## TaV₅Rh₂ (space group P4̄m2), -1% isotropic strain within the (001) plane
r2SCAN meta-GGA results
volume: 13.9 Å³/atom

## AlGa3AsSb3 (space group P3m1), -1% biaxial strain in the (0001) plane
PET-OMat-S (machine-learned potential) results
volume: 28.1 Å³/atom

## LiTiPb₂O₆ (space group R3), uniaxial [11̄00] strain of +1.5%
SevenNet-0 (machine-learned potential) results
volume: 13.1 Å³/atom

## AuAgGa₂ (space group Cmcm)
HSE06 hybrid DFT results
volume: 17.7 Å³/atom

## MnOs6Al5 (space group Cmmm)
MACE-MPA-0 (machine-learned potential) results
volume: 13.6 Å³/atom

## CaIn₂S₄ (space group I422)
DFT (PBEsol) results
volume: 23.6 Å³/atom
measured: CaIn2S4 (Fd-3m): volume 22.33 Å³/atom (diffraction)

## LaLuAl2O6 (space group P-3m1), at 20 GPa
HSE06 hybrid DFT results
volume: 11.3 Å³/atom

## orthorhombic AgCNS (space group Pnnm), uniaxial [001] strain of -1%
PET-MAD-S 1.6 (machine-learned potential) results
volume: 20.1 Å³/atom
measured: unstrained AgCNS (Pnnm): volume 20.16 Å³/atom (diffraction)

## In₄AlP₂As₃ (space group R3m)
DFT (PBEsol) results
volume: 26.0 Å³/atom

## tiemannite (HgSe)
AM05 results
volume: 29.6 Å³/atom
measured: volume 28.07 Å³/atom (diffraction)

## Sc4PdPt2Ga (space group R-3m)
HSE06 hybrid DFT results
volume: 18.1 Å³/atom

## Hg₂Mg₅S₄Se₃ (space group R3m)
HSE06 hybrid DFT results
volume: 25.1 Å³/atom

## Sr3WSe6 (space group C2/m)
r2SCAN meta-GGA results
volume: 29.3 Å³/atom

## MgTiAg₄ (space group Cmmm), uniaxial [100] strain of +1.5%
HSE12 results
volume: 17.4 Å³/atom

## GeBi₂S₂Te₂ (space group Pmm2), external pressure of 0.5 GPa
PET-OMAD-S (machine-learned potential) results
volume: 28.0 Å³/atom

## OCl₂ (space group I4₁/amd), external pressure of 1 GPa
PET-OMAD-S+D3(BJ) (machine-learned potential) results
volume: 18.1 Å³/atom